SnGeO4 (I-4m2) by PBEsol => bulk modulus B0 164 GPa
TaP (Fdd2) by PET-OMAD-S (machine-learned potential) => bulk modulus B0 202 GPa [experiment: TaP (I41md): bulk modulus 225 GPa (synchrotron XRD in a diamond anvil cell)]
lead metaniobate (P-31m) by PET-OMAD-S (machine-learned potential) => bulk modulus B0 94 GPa
tantalum (Im-3m) by PBEsol => bulk modulus B0 209 GPa [experiment: bulk modulus 200 GPa (298 K, isothermal)]
TiAl3-type TlPd3 by PET-OMAD-S (machine-learned potential) => bulk modulus B0 155 GPa
MgZnTe2 (R3m) by PBEsol => bulk modulus B0 42 GPa
TiWCuAl (F-43m) by PET-MAD-S 1.6 (machine-learned potential) => bulk modulus B0 154 GPa
Ta2Mo2CN (I-4m2) by MACE-MPA-0 (machine-learned potential) => bulk modulus B0 223 GPa
rock-salt scandium nitride by PBEsol => bulk modulus B0 213 GPa [experiment: bulk modulus 221 GPa (powder, synchrotron XRD in a diamond anvil cell to 53.9 GPa)]
Ti2InB (P63/mmc) by PBEsol => bulk modulus B0 113 GPa
Cs3NaI4 (Pm-3m) by LDA => bulk modulus B0 14 GPa
RuAgRh2 (P3m1) by SevenNet-0 (machine-learned potential) => bulk modulus B0 216 GPa